WGeSi (I4mm) by PBE → density of electronic states g(E) within roughly 0.2 eV on either side of the Fermi level 0.175 states/eV per atom, ⟨vF⟩ 4.776 10⁵ m/s, G_VRH 154.8 GPa, Hill-averaged Young's modulus 367.1 GPa, elastic stiffness constant C11 358.7 GPa, elastic stiffness constant C12 123.7 GPa
hcp Y, (10-10) surface plane, 6.2 Å thick film by PBEsol → surface energy γ 1.0 J/m²
Ge3Si5 (Cm) by r2SCAN (remark: doubtful: it includes the strain energy of another functional's geometry) → heat of formation 0.0 eV per atom
CsKF2 (P4/mmm), Sr_Cs center, 1 out of 8 by PET-OMat-S+D3(BJ) (machine-learned potential) → energy of substitution -1.3 eV
β-Y2Si2O7 (C2/m), (1 1 0) surface plane, 16.3 Å thick film by r2SCAN → surface energy γ 1.1 J/m²
r-BN (R3m), sheet, 5 layers by rev-vdW-DF2 → theoretical Eg 3.9 eV [experiment: BN (R3m): optical gap 6.15 eV (film, 1 layer, 4 K, deep-UV reflectance contrast)]
orthorhombic NiGe (Pnma), (1 0 0) surface plane, 5.4 Å thick film by revPBE (remark: doubtful: it includes the strain energy of another functional's geometry) → surface energy γ 1.4 J/m²
InSn (C2/m) by PBEsol → V/N 26 Å3/atom
AuPS4 (I-4), (1 0 0) surface plane, 16.4 Å thick film by PBE → mean nearest-neighbor separation 2.122 Å, vertical distance between the film's topmost and bottommost nuclei 15.24 Å, minimum nearest-neighbour distance 2.061 Å
Mg3Sn (Pm-3m), Mg_Sn (q = 0) center, 32-atom simulation cell, Sn-rich chemical potentials by LDA (remark: doubtful) → formation enthalpy 1.0 eV
Ba2ZrRuO6 (P4/mmm) by PBEsol (remark: doubtful) → density of electronic states g(E) within roughly 0.4 eV on either side of the Fermi level 0.291 states/eV per atom, DOS spin polarization near EF -32.23 %, highest spin magnetic moment among all atomic sites 1.034 μB
Zn4SO3 (P3m1) by PBEsol → calculated density 5.278 g/cm3, mean nearest-neighbor separation 2.008 Å, unit cell dimension a 3.367 Å, c-axis length 10.94 Å, avg. distance from O to its 4 NNs 2.007 Å, avg. distance from S to its 4 NNs 2.246 Å
W4MoC5 (Cm), Va_C (q = 0) center (site 4 of 5), 30-atom supercell, elemental reference states by r2SCAN → formation enthalpy 2.8 eV
cubic perovskite BaSnO3, Sr_Ba center, 1 out of 8 by PBEsol → unit cell dimension a 4.117 Å, ⟨d⟩ from the doped site to its 12 NNs 2.881 Å, change in cell volume per atom -0.550 %
Sn4SiC4Ge (I-4) by r2SCAN (remark: doubtful: it includes the strain energy of another functional's geometry) → energy of mixing ΔE_mix (reference states: Si5C4Ge and Sn5C4Ge, both in space group I-4) 23.27 meV/atom
Li2Sc2TeSe3 (R3m) by PET-OMat-S+D3(BJ) (machine-learned potential) → maximum zone-centre vibrational frequency of the computational cell 370.3 cm-1
PbSiGe2 (R3m), (11-20) surface plane, 6.2 Å thick film by PBE+D3(BJ) → density of electronic states g(E) within roughly 0.2 eV on either side of the Fermi level 0.545 states/eV per atom
AlGaO3 (R3c), Al_Ga (q = 0) center, 40-atom supercell, elemental reference states by LDA → formation enthalpy -3.0 eV
La2YScO6 (Cm), (0 1 0) surface plane, 7.5 Å thick film by r²SCAN+D3(BJ)+SOC → ionization potential (IP) 4.4 eV
Re7B3 (P63mc), W_Re center (site 3 of 3), W doping level: 7.14% by PBEsol → unit cell dimension a 7.490 Å, c-axis length 4.902 Å, ⟨d⟩ from the doped site to its 2 NNs 2.280 Å, change in cell volume per atom 0.463 %
CdBrI (P3m1), 2D slab, 1L nanosheet by PBE+D3(BJ) → cleavage energy Ecl 0.2 J/m²
KMnFeAs2 (Cmme) by LDA (remark: doubtful: it includes the strain energy of another functional's geometry) → heat of formation -0.3 eV per atom
InGaAl2Se6 (P1) by HSE06 (remark: doubtful: it includes the strain energy of another functional's geometry) → energy of mixing ΔE_mix (reference states: GaAlSe3 and InAlSe3, both in space group Cc) 2.352 meV/atom
Fe, (0001) thin film, thickness ≈ 10 Å, Co substituted for the outermost Fe by PBEsol (remark: doubtful) → density of electronic states g(E) within roughly 0.2 eV on either side of the Fermi level 1.076 states/eV per atom, DOS spin polarization near EF -0.78 %, highest spin magnetic moment among all atomic sites 1.472 μB